DFT results

DFT (PBEsol) gives a (110)-oriented AlNiCoRu surface [F$\bar{4}$3m] (slab thickness = 4.1 Å) a work function Φ of 4.7 eV.

DFT (PBEsol) gives Li4AlGa3C4 [P-43m] a Δn (n$_{e}$ − n$_{o}$) of 0.000.

DFT (r2SCAN) predicts that a (010)-oriented WGeSi surface [Cmcm] (slab thickness = 16.1 Å) (remark: doubtful: it includes the strain energy of another functional's geometry) has a surface energy per unit area of 2.0 J/m2.

hybrid DFT (HSE06) predicts that the neutral V$_{\mathrm{N}}$ defect (site 5 of 8) in ordered Ge$_{1.5}$Si$_{1.5}$N$_{4}$ [Pm] (28 atoms per supercell) has a theoretical width of the largest electronic gap close to E$_{F}$ of 2.188 eV and a theoretical E$_{gap}$ (HOMO-LUMO) of 0.000 eV.

B3LYP gives the Si$_{\mathrm{Al}}$ defect in ordered Sc$_{0.5}$Al$_{0.5}$N [P3m1] (dopant: Si, 16.7%) a theoretical width of the largest electronic gap close to E$_{F}$ of 3.738 eV and a theoretical E$_{gap}$ (HOMO-LUMO) of 0.000 eV.

DFT (PBE) gives a (11$\bar{2}$0)-oriented GaInAsBi surface [R3m] (slab thickness = 6.7 Å) a surface energy per unit area of 0.4 J/m2.

AM05 predicts that a (10$\bar{1}$0)-oriented HfN surface [P6$_{3}$/mmc] (slab thickness = 5.5 Å) (remark: doubtful) has a density of electronic states g(E) within roughly 0.2 eV on either side of the Fermi level of 0.297 states/eV per atom.

DFT (r2SCAN) predicts that the (10-10) surface of wurtzite AlAs [P63mc] (13.9 Å film) has an average distance from each atom to its closest neighbor of 2.424 Å, a height difference between the highest and lowest nuclei in the film of 12.03 Å and a minimum atomic pair distance r$_{min}$ of 2.345 Å.

In the lab, GeBi2Te4 (R-3m) shows a volume of 29.61 Å³/atom (diffraction). DFT (LDA) predicts that GeBi$_{2}$Te$_{4}$ [R$\bar{3}$m] has a volume per atom of 31 Å³ per atom.

DFT (PBEsol) predicts that a neutral Li interstitial in BiInH6 [P4/mmm] (32-atom cell) (remark: doubtful) has a density of electronic states g(E) within roughly 0.4 eV on either side of the Fermi level of 0.071 states/eV per atom.

DFT (PBE) gives the (11-20) surface of CdHgZn2S4 [P3m1] (7.9 Å film) an E$_{vac}$ − E$_{CBM}$ of 4.1 eV.

PET-OMat-S (machine-learned potential) gives a freestanding sheet of Ga$_{6}$Te$_{3}$Se$_{2}$S (remark: doubtful: the cell and its end members may not have kept one structure) an E$_{mix}$ (reference: Ga$_{2}$TeSe and Ga$_{2}$TeS sheets of the same type) of -1.426 meV atom⁻¹.